Computed values

Crystal & Space group & System & Method & Remark & Result & observed \\
\hline
Al$_{4}$P$_{3}$As & No. 156 & - & PBEsol+D3(BJ) & - & static dielectric constant 11 & - \\
SrV2O6 & C2/m & on the lattice of CaV2O6 & DFT (PBEsol) & - & mean distance to the nearest neighbour 1.787 Å; mean distance from the Sr site to its 6 nearest neighbours 2.445 Å & - \\
GdOH & No. 129 & - & TASK & - & net magnetic moment 2.3 μB/atom & - \\
SnO2 & Pnma & - & r2SCAN+rVV10 & - & volume 11 Å³/atom & SnO2 (P42/mnm): volume 11.92 Å³/atom (diffraction) \\
TiN & No. 187 & in the unit cell of MoN & r2SCAN+rVV10 & - & net magnetic moment 0.4 μB/atom & - \\
MgAl$_{2}$Se$_{2}$S$_{2}$ & No. 3 & - & DFT-LDA & - & mean electronic relative permittivity 5.311; long-wavelength refractive index (mean over directions) 2.305 & - \\
AcScTeO$_{6}$ & No. 149 & - & r2SCANh & - & volume 15 Å³/atom & - \\
LaFBrI & R3m & - & rVV10 & - & bulk modulus 30 GPa & - \\
GaAl$_{2}$As$_{2}$P & No. 8 & - & PET-OMat-S (machine-learned potential) & - & volume 23 Å³/atom & - \\
BaGe$_{2}$Si$_{2}$ & No. 164 & - & PET-OMat-S (machine-learned potential) & - & elastic constant C44 40.87 GPa; Poisson's ratio (Hill average) 0.301; longitudinal speed of sound in a polycrystal 3.955 km/s; transverse speed of sound in a polycrystal 2.110 km/s; elastic Debye temperature 241.0 K & - \\
NaICl$_{2}$ & No. 15 & +1% (001) biaxial strain & MACE-MPA-0 (machine-learned potential) & - & energy relative to the unstrained cell 0.313 meV/atom; mean in-plane stress, positive in tension 0.159 GPa & - \\
Ca2Ga3 & Immm & - & DFT (r2SCAN) & - & density 4.189 g/cm³; mean distance to the nearest neighbour 2.840 Å; lattice constant a 4.193 Å; lattice constant b 5.775 Å; lattice constant c 9.474 Å; mean distance from the Ga site to its first shell of neighbours 2.623 Å & - \\
Ba$_{2}$MgH$_{6}$ & No. 225 & - & DFT (PBEsol) & - & formation energy -0.5 eV/atom & - \\
Na$_{2}$SrPbBr$_{6}$ & No. 146 & - & r2SCAN+rVV10+SOC & doubtful & mean electron effective mass 3.31 m_e & - \\
ScBi$_{3}$Se$_{2}$Te$_{4}$ & No. 6 & - & optB88-vdW & - & hole mass (harmonic mean over directions) 1.006 m_e & - \\
MgInGa$_{4}$S$_{8}$ & No. 216 & uniaxial [111] strain of -2% & hybrid DFT (HSE06) & - & volume 20 Å³/atom & - \\